First-principles data

We ran r2SCAN+rVV10 on kapellasite (Cu3Zn(OH)6Cl2) and found that its atomic volume is 10.7 Å³ per atom. Experimentally, Cu3Zn(OH)6Cl2 (R-3m) has a volume of 10.49 Å³/atom (150 K, diffraction). We ran DFT (r2SCAN) on Pd(PO4)(OH) [P-1] and found that its atomic volume is 10.4 Å³ per atom. When WMo2Te2Se4 [P3m1] is calculated with r2SCAN+rVV10, the atomic volume is 22.9 Å³ per atom. We ran DFT (r2SCAN) on ZrNi4 [C2/m] and found that its atomic volume is 12.5 Å³ per atom. We ran DFT (r2SCAN) on BaMg3Ag2 [C2/m] and found that its atomic volume is 26.4 Å³ per atom. When YMgIr [Pnma] is calculated with DFT (r2SCAN), the atomic volume is 20.4 Å³ per atom. We ran r2SCAN+rVV10 on C17H12BrF5N2 [P1] and found that its atomic volume is 10.3 Å³ per atom. Experimentally, C17H12BrF5N2 (P1) has a volume of 11.10 Å³/atom (293 K, diffraction). When C16H20Cl2CuN4O10 [P-1] is calculated with r2SCAN+rVV10, the atomic volume is 9.3 Å³ per atom. We ran r2SCAN+rVV10 on Na3Sr2YbBi3 [Amm2] and found that its atomic volume is 31.7 Å³ per atom. We ran DFT (r2SCAN) on TaNb10 [C2/m] and found that its atomic volume is 18.0 Å³ per atom. When La4CuN2 [Cmcm] is calculated with DFT (r2SCAN), the atomic volume is 23.1 Å³ per atom. We ran r2SCAN+rVV10 on RbCaAlS3 [Cmcm] and found that its atomic volume is 26.4 Å³ per atom. We ran DFT (r2SCAN) on YPd5Sn [P4/mmm] and found that its atomic volume is 18.0 Å³ per atom. When chromium monosilicide (CrSi) [P4/nmm] is calculated with DFT (r2SCAN), the atomic volume is 11.6 Å³ per atom. When CrSi (P213) is measured, the volume is 12.33 Å³/atom (diffraction). We ran DFT (r2SCAN) on NiH [Fm-3m] and found that its atomic volume is 6.2 Å³ per atom. When TiTa2Nb2B6 [Cmmm] is calculated with DFT (r2SCAN), the atomic volume is 10.6 Å³ per atom.